[r2SCAN meta-GGA] C8F in #187: average volume per atom = 10.1 Å3/atom
[r2SCAN meta-GGA] Sc4As3Se in #221: average volume per atom = 20.4 Å3/atom
[r2SCAN meta-GGA] Ca2CuZn2P3 in #194: average volume per atom = 18.7 Å3/atom; vs measured: volume = 19.04 Å³/atom (diffraction)
[r2SCAN meta-GGA] CsSbTeO6 in #74: average volume per atom = 14.9 Å3/atom